* KNa8V3O3S9 (P21, #4): PBEsol magnetization M 0.0 Bohr magnetons per atom
* Ba3Lu2Y2O9 (R3): HSE06 theoretical smallest direct gap 4.93 eV
* BaBi4Ti2Sn2O15 (Cmc21, #36): r2SCAN V/N 14 Å³ per atom
* strontium titanium oxide SrTiO3 (R-3c, #167): HSEsol theoretical smallest direct gap 3.43 eV, crystal density 5.28 g/cc, ΔE vs. competing phases -49 meV per atom; vs measured: SrTiO3 (Pm-3m): smallest direct gap 3.74 eV (photoelectrolysis quantum efficiency), density 5.12 g/cm³ (293 K)
* Ga11Ti2V11O48 (P1): r2SCAN crystal density 5.18 g/cc
* sodium cadmium tin oxide Na2Cd3SnO6 (P3112, #151): r2SCAN crystal density 6.64 g/cc, ΔE vs. competing phases 33 meV per atom, E_coh 3.70 eV per atom
* HfZr5N6 (C2/m): r2SCAN logarithmic average phonon frequency ω_log in r2SCAN 28.4 meV, intrinsic London penetration depth 35 nm, ξ0 (clean limit, r2SCAN) 53 nm, superconducting gap variation over the Fermi surface (r2SCAN) 42 %, r2SCAN product λ⟨ω²⟩ of EPC constant and mean square phonon frequency 1179 meV²
* PbPtS3 (Pnma), temperature: 600, bands: hse06, carriers: electrons, doping: 19: AMSET without the carriers' screening of phonons (r2SCAN's bands fitted to HSE06's, with spin-orbit coupling) n-type Seebeck coefficient S (10¹⁹ cm⁻³, 600 K, AMSET) -430 uV/K, maximum n-type power factor at 600 K (AMSET) 18.6 μW/(cm K²), n-type PF_max at 600 K (AMSET, best axis) 28.3 μW/(cm K²), n-type power factor anisotropy at 600 K (AMSET, best-axis peak over worst-axis value at the same doping) 2.7, maximum n-type thermoelectric figure of merit at 600 K for an assumed κL 0.78
* lead thorium nitride PbThN2 (R-3m, #166): r2SCAN+rVV10 crystal density 10.67 g/cc, E_coh 5.59 eV per atom
* BaThP2 (R-3m), temperature: 300: Boltzmann equation in r2SCAN r2SCAN BTE lattice thermal conductivity at 300 K, averaged over x, y and z 6.98 W/(m·K), 300 K lattice thermal conductivity (LTC) in the lowest-κ direction from r2SCAN Boltzmann transport calculations 5.75 W/(m·K), ratio of largest to smallest principal lattice thermal conductivity at 300 K from the phonon Boltzmann equation at the r²SCAN level 1.32, average phonon linewidth-to-frequency ratio at 300 K from the Boltzmann transport equation with r2SCAN 1.95 %, off-diagonal share of the lattice thermal conductivity at 300 K from r2SCAN Boltzmann transport 1.30 %
* NaLi2Y2Zr4N8 (P3m1, #156): PBEsol crystal density 5.54 g/cc, ΔE vs. competing phases 45 meV per atom, DOS(EF) 0.14 per eV per atom
* iron nickel arsenide FeNiAs6 (C2/m, #12): r2SCAN V/N 18 Å³ per atom
* gallium selenide Ga2Se3 (Cmc21, #36): vdW-DF-cx formation energy per atom -0.5 eV per atom; vs measured: Ga2Se3 (cubic, F-43m): formation enthalpy -408.8 kJ/mol (298 K)
* MnFe8Rh3 (Pmmm), (101) surface: r2SCAN E_surf 2.5 J/m2
* Ni2Si (P-62m): r2SCAN bulk modulus K 216 GPa; vs measured: Ni2Si (Pbnm, Pnma): bulk modulus 147 GPa (third-order Birch-Murnaghan fit to 75 GPa, X-ray diffraction)
* NaLi7Zn4Se4S4 (P3m1, #156): r2SCAN total (electronic + ionic) dielectric constant 12
* potassium cadmium aluminum telluride KCd2AlTe4 (I-42m, #121): r2SCAN high-frequency dielectric constant 7.29
* iron gallium telluride Fe3GaTe2 (P63/mmc, #194): r2SCAN (remark: the magnetic order is undecided) site magnetic moment (max.) 2.84 Bohr magnetons, magnetization 0.69 T, magnitude of the spin polarisation of the Fermi-level density of states 13 %, magnetic energy difference ΔE = E_other − EFM (lowest-energy other order) 1 meV per magnetic atom; vs measured: ordered moment 1.68 μB (hexagonal layered van der Waals, for Fe, 3 K, vibrating sample magnetometry), saturation moment per atom 0.8039 μB (hexagonal layered, 2 K, SQUID magnetometry)
* (10-10)-oriented B8 MgTe surface: r2SCAN+rVV10 E_surf 0.6 J/m2
* rubidium telluride Rb2Te2 (Pbam, #55): r2SCAN+rVV10 V/N 39 Å³ per atom
* La16As2O16Te3Se2 (C2/m): r2SCAN+rVV10 V/N 22 Å³ per atom
* magnesium silver antimonide Mg9Ag6Sb8 (F-43m, #216), (111) slab: r2SCAN E_surf 0.4 J/m2
* Ba-Pr-Cu compound BaPr2Cu2 (Cmmm, #65): r2SCAN+rVV10 formation energy per atom 0.0 eV per atom
* KInTe2 (I4/mcm): r2SCAN+rVV10 with the gap of HSE06, with independent particles film extinction coefficient at 248 nm 1.47, thin-film refractive index (n) at λ = 248 nm 2.94